Calculated properties

| formula | symmetry | method | result | experimental value |
|---|---|---|---|---|
| Hf2TaO2N3 | Cmcm | HSE06 | calculated minimum direct band gap 3.02 eV | - |
| orthorhombic BiCl3 (bismuth(III) chloride) | #62 | r2SCAN+D4 | calculated minimum direct band gap 3.90 eV | - |
| h-BN-type zinc monoxide | #194 | r2SCAN | calculated minimum direct band gap 1.52 eV | ZnO (P63mc): band gap 3.2 eV (300 K) |
| TlI-type silver monochloride | - | HSE06 | calculated minimum direct band gap 3.47 eV | AgCl (phase not stated): smallest direct gap 5.46 eV (4.2 K, exciton peak plus binding energy, optical absorption) |
| orthorhombic TaI5 (tantalum(V) iodide) | #62 | HSE06 | calculated minimum direct band gap 1.66 eV | - |
| orthorhombic Cu2RbCsSe2 | #38 | HSE06 | calculated minimum direct band gap 2.54 eV | - |
| orthorhombic BaTiS3 (barium titanium trisulfide) | #36 | HSE06 | calculated minimum direct band gap 0.71 eV | BaTiS3 (hexagonal, P63cm): band gap 0.3 eV (approximate value) |
| CsCl-type ammonium chloride | #215 | HSE06 | calculated minimum direct band gap 6.59 eV | - |
| BaTi2O5 | Cmm2 | r2SCAN | calculated minimum direct band gap 2.54 eV | - |
| TaSbO4 | C2/c | HSE06 | calculated minimum direct band gap 3.65 eV | TaSbO4 (Pna21): band gap 3.7 eV (powder, diffuse reflectance) |
| monoclinic SrSeBr | #14 | HSE06 | calculated minimum direct band gap 2.25 eV | - |
| rhombohedral AcTlTe2 | #160 | HSE06 | calculated minimum direct band gap 2.50 eV | - |
| orthorhombic CuY2RbS4 | #63 | HSE06 | calculated minimum direct band gap 2.19 eV; crystal density 4.02 g/cc | - |
| monoclinic CuNaCO3 | #11 | HSE06 | calculated minimum direct band gap 3.10 eV | - |
| triclinic PbHB2O4F | #1 | HSE06 | calculated minimum direct band gap 6.15 eV | - |
| orthorhombic Na9H4F5 | #59 | HSE06+D3 | calculated minimum direct band gap 5.65 eV; crystal density 2.34 g/cc; signed distance to the hull of all other phases (positive above) 4 meV/atom | - |
| Rb2ScInO4 | P2/m | HSE06 | calculated minimum direct band gap 4.54 eV; crystal density 5.43 g/cc; signed distance to the hull of all other phases (positive above) 28 meV/atom | - |
| elpasolite YKCs2F6 | - | HSE06 | calculated minimum direct band gap 8.61 eV; crystal density 3.91 g/cc; signed distance to the hull of all other phases (positive above) -16 meV/atom | - |
| monoclinic PbRb2GeBr6 | #7 | PBE | calculated minimum direct band gap 2.23 eV | - |
| orthorhombic silicon(IV) sulfide | - | HSE06 | calculated minimum direct band gap 4.21 eV | - |
| orthorhombic HgNH2Br | #51 | HSE06 | calculated minimum direct band gap 3.59 eV | - |
| monoclinic K2Cr2O7 (bichromate of potash) | #12 | HSE06 | calculated minimum direct band gap 4.18 eV | - |
| trigonal AlGaS2 | #156 | HSE06 | calculated minimum direct band gap 2.96 eV | - |
| cubic TiAuCu3Se4 | #215 | HSE06 | calculated minimum direct band gap 1.96 eV | - |